First-principles data

SrCaNb2O6 [P4/mmm] / WC / mean atomic volume: 12.8 Å^3/atom
YNi3 [Pm-3m] / PET-OMat-S (machine-learned potential) / E_form: -0.23 eV atom⁻¹
rhombohedral Mo1 N2 Zr1 [No. 166] / DFT (PBEsol) / cell parameter a: 3.159 Å / lattice parameter c: 14.95 Å / calculated density: 8.294 g/cm^3 / mean distance to the closest neighbouring atom: 2.203 Å
monoclinic Hg1 Mg5 O6 [No. 12] / MACE-MPA-0 (machine-learned potential) / E_form: -2.32 eV atom⁻¹
D0a NbNi₃ / DFT (PBE) / N(E) within ~0.2 eV of EF: 0.673 states/eV per atom
monoclinic La1 O8 Ta2 Y1 [No. 3], ε_biax = +1% in the (010) plane / MACE-MPA-0 (machine-learned potential) / strain energy Es: 2.303 meV/atom / average of the two in-plane principal stresses (tension taken as positive): 2.711 GPa
trigonal Ga1 N3 Sc2 [No. 164], [112̄0] axis strained by -2.4%, remaining dimensions unchanged / PET-MAD-S 1.6 (machine-learned potential) / strain energy Es: 8.931 meV/atom / uniaxial stress (tension positive): -11.41 GPa
ilmenite-type MgSnO₃ [No. 148], 5 GPa / rigid-ion Morse (force field) / enthalpy relative to the R32 phase: 20.19 meV/atom
cubic Mn1 Nd1 O3 [No. 221] / MACE-MPA-0 (machine-learned potential) (remark: not the ground state) / bulk modulus B: 183 GPa
tetragonal O4 Ta1 Y1 [No. 115] / r2SCAN meta-GGA (remark: doubtful) / average electron effective mass: 0.74 m0
monoclinic S3 Sn1 Te1 W1 [No. 11] / rVV10 / bulk modulus B: 33 GPa
trigonal Al1 In5 N5 P1 [No. 156] / DFT (PBEsol) / mean atomic volume: 16.0 Å^3/atom
rhombohedral Mg3 O6 W1 [No. 148] / DFT (PBEsol) / mean atomic volume: 10.9 Å^3/atom
trigonal S1 Se5 Sn3 [No. 156], -4.5% strain applied along the [0001] axis / HSEsol / calculated lowest direct bandgap: 1.177 eV [expt.: unstrained S1 Se5 Sn3 (alloy, P-3m1): optical gap 1.41 eV (300 K, piezoreflectance)]
rock-salt TiN, ε_biax = +1.5% in the (001) plane / GFN1-xTB (tight binding) / mean atomic volume: 9.3 Å^3/atom [expt.: unstrained TiN (Fm-3m): volume 9.49 Å³/atom (diffraction)]
cubic GaP / r2SCAN meta-GGA / mean atomic volume: 20.6 Å^3/atom [expt.: volume 20.24 Å³/atom (diffraction)]
SnRuAs2 [R3m] / DFT (PBE) / N(E) within ~0.2 eV of EF: 0.601 states/eV per atom / mean magnitude of the group velocity on the Fermi surface: 4.738 10⁵ m/s
rutile MnF₂ [No. 136] / LDA+U (remark: not the ground state) / mean atomic volume: 12.5 Å^3/atom [expt.: volume 13.11 Å³/atom (diffraction)]
trigonal Au2 Cu1 In1 Sn1 [No. 156], ε_biax = -1.5% in the (112̄0) plane / r2SCAN meta-GGA / N(E) within ~0.2 eV of EF: 0.288 states/eV per atom / strain energy Es: 1.466 meV/atom / average of the two in-plane principal stresses (tension taken as positive): -1.043 GPa
InOF [Fddd], +1.5% biaxial strain in the (010) plane / DFT (PBE) / mean atomic volume: 13.2 Å^3/atom [expt.: unstrained InOF (Fddd): volume 12.48 Å³/atom (diffraction)]
hexagonal La1 Zn2 [No. 191], 1 GPa / DFT (PBEsol) / N(E) within ~0.2 eV of EF: 0.786 states/eV per atom / mean magnitude of the group velocity on the Fermi surface: 4.223 10⁵ m/s
gamma-Ca2SiO4 [Pnma], -1% biaxial strain in the (100) plane / DFT-LDA / calculated lowest direct bandgap: 4.242 eV
triclinic Ge3 N16 Si9 [No. 1], ε_biax = -0.5% in the (100) plane / WC / calculated bandgap: 3.92 eV
rhombohedral Ge1 Pd4 Si3 [No. 146] / DFT (PBE) / mean atomic volume: 15.0 Å^3/atom
trigonal Se1 Te1 W1 [No. 164], P3̄m1 chemical order, 25% hetero-pairs / DFT (PBE) (remark: doubtful: it includes the strain energy of another functional's geometry) / E_form: -0.20 eV atom⁻¹
cubic Rb2SiF6 [Fm-3m], -0.5% uniaxial strain along [001] / DFT (PBEsol) / strain energy Es: 0.184 meV/atom / uniaxial stress (tension positive): -0.103 GPa
Bi1 Sb1 Se2 Te1, nanosheet / r2SCAN+D4 / CBM depth below vacuum: 4.60 eV
cubic Hg1 Sn1 Zn2 [No. 216], 4 GPa / PBE+D3(BJ) (remark: doubtful) / N(E) within ~0.2 eV of EF: 0.349 states/eV per atom
LiTi3Se6 [P-3m1], +2.4% biaxial strain in the (0001) plane / DFT-LDA / calculated bandgap: 0.00 eV
trigonal Bi1 Ge2 Sb1 Te5 [No. 156] / PBE+rVV10L (remark: doubtful: it includes the strain energy of another functional's geometry) / E_form: -0.13 eV atom⁻¹
tetragonal Ba1 O1 Se1 Sr1 [No. 123] / MACE-MPA-0+D3(BJ) (machine-learned potential) / mean atomic volume: 26.7 Å^3/atom
CuAu-ordered GaAlN2 [P-4m2] / GW (G0W0@PBE) / calculated bandgap: 4.31 eV